{"formula": "TiVMn2", "sg": "Fm-3m", "xc": "r²SCAN", "largest atomic magnetic moment [μ_B]": 1.95, "magnetization [T]": 0.19, "abs((N_↑ − N_↓)/(N_↑ + N_↓)) at EF [%]": 67}
{"formula": "BaGe2VO6", "sg": "C2/c", "xc": "r2SCAN+U", "largest atomic magnetic moment [μ_B]": 2.26, "magnetization [T]": 0.00, "FM stabilisation energy against the most favourable competing order [meV per magnetic atom]": -10}
{"formula": "Cs3FeI5F", "sg": "Pc", "xc": "r2SCAN+U", "largest atomic magnetic moment [μ_B]": 3.62, "magnetization [T]": 0.00, "FM stabilisation energy against the most favourable competing order [meV per magnetic atom]": -7.7}
{"formula": "Co4NiPt3", "sg": "I4/mmm", "xc": "r²SCAN", "largest atomic magnetic moment [μ_B]": 2.14, "magnetization [T]": 1.14, "abs((N_↑ − N_↓)/(N_↑ + N_↓)) at EF [%]": 57, "FM stabilisation energy against the most favourable competing order [meV per magnetic atom]": 79}
{"formula": "Mn2Al3", "sg": "P4_132", "xc": "r²SCAN", "largest atomic magnetic moment [μ_B]": 2.67, "magnetization [T]": 0.00, "abs((N_↑ − N_↓)/(N_↑ + N_↓)) at EF [%]": 0.00, "FM stabilisation energy against the most favourable competing order [meV per magnetic atom]": -131}
{"formula": "potassium vanadyl phosphate", "sg": "P4/n", "xc": "r2SCAN+U", "remark": "the magnetic order is undecided", "largest atomic magnetic moment [μ_B]": 0.71, "magnetization [T]": 0.09, "FM stabilisation energy against the most favourable competing order [meV per magnetic atom]": 0.0}
{"formula": "gallium ferrite", "sg": "C2/m", "xc": "r2SCAN+U", "largest atomic magnetic moment [μ_B]": 3.91, "magnetization [T]": 0.00, "FM stabilisation energy against the most favourable competing order [meV per magnetic atom]": -204, "measured": "FeGaO3 (Pc2_1n, Pna21): ordered moment 3.9 μB (for Fe, Fe1 site); FeGaO3 (orthorhombic Pc2_1n, Pna21): saturation moment per atom 0.09 μB (ceramic, 5 K, vibrating sample magnetometry)"}
{"formula": "CrSn3P4", "sg": "C2/m", "xc": "r2SCAN+rVV10", "largest atomic magnetic moment [μ_B]": 2.62, "magnetization [T]": 0.00, "abs((N_↑ − N_↓)/(N_↑ + N_↓)) at EF [%]": 0.00, "FM stabilisation energy against the most favourable competing order [meV per magnetic atom]": -24}
{"formula": "TiCo5Bi", "sg": "P3", "xc": "r²SCAN", "remark": "the magnetic order is undecided", "largest atomic magnetic moment [μ_B]": 1.96, "magnetization [T]": 0.87, "abs((N_↑ − N_↓)/(N_↑ + N_↓)) at EF [%]": 58, "FM stabilisation energy against the most favourable competing order [meV per magnetic atom]": 0.0}
{"formula": "Sc2HfN", "sg": "C2/m", "xc": "r²SCAN", "remark": "the magnetic order is undecided", "largest atomic magnetic moment [μ_B]": 0.50, "magnetization [T]": 0.10, "abs((N_↑ − N_↓)/(N_↑ + N_↓)) at EF [%]": 10, "FM stabilisation energy against the most favourable competing order [meV per magnetic atom]": 0.0}
{"formula": "CuSc2O4", "sg": "P2_12_12_1", "xc": "r²SCAN", "largest atomic magnetic moment [μ_B]": 0.63, "magnetization [T]": 0.00, "FM stabilisation energy against the most favourable competing order [meV per magnetic atom]": -2}
{"formula": "BaMn2O6", "sg": "P4/mmm", "xc": "r²SCAN", "largest atomic magnetic moment [μ_B]": 2.03, "magnetization [T]": 0.00, "abs((N_↑ − N_↓)/(N_↑ + N_↓)) at EF [%]": 0.00, "FM stabilisation energy against the most favourable competing order [meV per magnetic atom]": -115}
{"formula": "NbFeNiAs", "sg": "Cmcm", "xc": "r2SCAN+rVV10", "largest atomic magnetic moment [μ_B]": 2.94, "abs((N_↑ − N_↓)/(N_↑ + N_↓)) at EF [%]": 42}
{"formula": "Li3MgNi3OsO8", "sg": "P2", "xc": "r2SCAN+U", "largest atomic magnetic moment [μ_B]": 1.67, "magnetization [T]": 0.00, "FM stabilisation energy against the most favourable competing order [meV per magnetic atom]": -33.7}
{"formula": "CuHfF2", "sg": "P2/c", "xc": "r²SCAN", "remark": "the magnetic order is undecided", "largest atomic magnetic moment [μ_B]": 0.21, "magnetization [T]": 0.00, "abs((N_↑ − N_↓)/(N_↑ + N_↓)) at EF [%]": 0.00, "FM stabilisation energy against the most favourable competing order [meV per magnetic atom]": -1}
{"formula": "CoHfS3", "sg": "P2_1/m", "xc": "r2SCAN+rVV10", "largest atomic magnetic moment [μ_B]": 2.18, "magnetization [T]": 0.00, "FM stabilisation energy against the most favourable competing order [meV per magnetic atom]": -131}